First-principles data

[vdW-DF-cx] LaOI in P4/nmm, No. 129: cell volume per atom = 25.6 Å³/atom; vs observed: volume = 26.12 Å³/atom (diffraction)
[DFT-PBE] YPtSn in P-62m, No. 189: theoretical density = 10.13 g/cc, ΔE vs. competing phases = -159 meV per atom, cohesion energy = 5.39 eV atom⁻¹, DOS(EF) = 0.34 per eV per atom
[DFT-PBE] Co2U5Ge2N8 in I4/mmm: theoretical energy gap = 0.00 eV
[DFT-PBE] YIrB in P42/mmc: E_f = -0.41 eV atom⁻¹